Q: What does HSE06 give for MoVHf₂N₂ [Amm2, No. 38]?
A: The near-Fermi-level density of states (DOS, window half-width ≈ 0.2 eV) is 0.436 states/eV per atom.

Task: estimate the PET-OMat-S (machine-learned potential) result for In₃Y₂LaSe₆ [C2/c, No. 15].
Answer: ΔEf -1.3 eV/atom

Task: estimate the LDA result for cubic CaSiO₃ perovskite (ε_biax = -2.25% in the (001) plane, all other strains zero).
Answer: directionally averaged hole effective mass (harmonic mean) 0.843 m₀

In the lab, LaCrGe3 (P63/mmc) shows a = 6.169, c = 5.752 Å (hexagonal perovskite, 5 K, neutron powder diffraction).
Q: What does PBE give for LaCrGe3 [P63/mmc]?
A: The unit cell dimension a is 6.211 Å and the c-axis length is 5.755 Å.

Q: What does r2SCAN give for Hg4Zn4Se7Te [P3m1]?
A: The ΔEf is -0.5 eV/atom.

Q: What does r2SCAN give for C3H5NS2 [P-1] (at 4.5 GPa)?
A: The calculated minimum direct band gap is 2.699 eV.

Task: estimate the TASK result for SrIr2Si2 [I4/mmm] (+3% uniaxial strain along [100], other dimensions held).
Answer: near-Fermi-level density of states (DOS, window half-width ≈ 0.2 eV) 0.221 states/eV per atom

Q: What does PBEsol+SOC give for Cu₃Ni₄Co [P2/m, No. 10] ((001) biaxial strain, ε = +2%)?
A: The calculated band-gap energy is 0.0 eV.

Task: estimate the BEEF-vdW result for Ti2CrIr2NiGa2 [P-4m2].
Answer: near-Fermi-level density of states (DOS, window half-width ≈ 0.2 eV) 0.559 states/eV per atom, electron spin polarization in an energy window around EF -25.39 % and maximum atom-resolved spin moment 1.649 μ_B

Task: estimate the PET-OMat-S (machine-learned potential) result for Fe3Cu [Pm-3m].
Answer: atomic volume 12 A^3/atom

Task: estimate the r2SCAN result for Al₃Au₅ [Cmmm, No. 65].
Answer: ΔEf -0.2 eV/atom

Q: What does r2SCAN give for CoPS [Pmn2₁, No. 31]?
A: The ΔEf is -0.6 eV/atom.

Q: What does r2SCAN give for VRbCsF₂Br₄ [I-4m2, No. 119] (remark: doubtful)?
A: The average electron effective mass is 9.19 m₀.

Task: estimate the HSE06 result for AlCd₂NaTe₄ [I-42m, No. 121].
Answer: average electron effective mass 0.15 m₀

Q: What does r2SCAN give for rock-salt GaAs [Fm-3m]?
A: The near-Fermi-level density of states (DOS, window half-width ≈ 0.2 eV) is 0.530 states/eV per atom and the avg. Fermi velocity vF is 9.232 10⁵ m/s.

Q: What does PBEsol give for TiRuFe2 [P4/mmm] (remark: not the ground state)?
A: The ΔEf is -0.1 eV/atom.

Q: What does r2SCAN give for AlPd₄La [Cmmm, No. 65]?
A: The atomic volume is 18 A^3/atom.

Q: What does r2SCAN+D3(BJ) give for C₂₀H₁₄N₂O₈ [P-1, No. 2] (at a pressure of 8 GPa)?
A: The ΔV/V is -19.73 %.

As measured, FeSi (cubic B20, P213) at ambient pressure has a band gap of 0.07 eV (single crystal, infrared reflectivity).
Q: What does GW (G0W0@PBE) give for ε-FeSi [P213] (at 12 GPa) (remark: doubtful)?
A: The calculated band-gap energy is 0.2 eV.

Q: What does r2SCAN+D3(BJ) give for ZnCaAsI [R-3m, No. 166] (sheared by +3.6% between the [1-100] and [0001] axes)?
A: The average nearest-neighbor distance is 2.788 Å, the distance from zinc to the closest atom in its first coordination shell is 2.539 Å and the longest center-to-vertex distance in the Zn coordination polyhedron is 2.569 Å.

Q: What does EAM (force field) give for Cu₄PtCo₃ [P2/m, No. 10] (ε_biax = +1.6% in the (001) plane, all other strains zero)?
A: The energy difference ΔE with respect to the unstrained lattice is 5.233 meV atom⁻¹ and the direction-averaged in-plane stress σip (positive for tension) is 4.281 GPa.

Task: estimate the AM05 result for ordered Al₀.₅Ga₀.₅ [R-3m, No. 166] ((0001) biaxial strain, ε = -1.5%).
Answer: near-Fermi-level density of states (DOS, window half-width ≈ 0.2 eV) 0.399 states/eV per atom and avg. Fermi velocity vF 14.05 10⁵ m/s

Q: What does LDA (VWN) give for Au₅Ba [P6/mmm, No. 191]?
A: The near-Fermi-level density of states (DOS, window half-width ≈ 0.2 eV) is 0.476 states/eV per atom.

Task: estimate the r2SCAN result for paramontroseite VO₂ [Pnma, No. 62] ((010) biaxial strain, ε = -0.8%).
Answer: longest center-to-vertex distance in the O coordination polyhedron 2.080 Å and ε⊥ (normal to the (010) plane) 0.126 %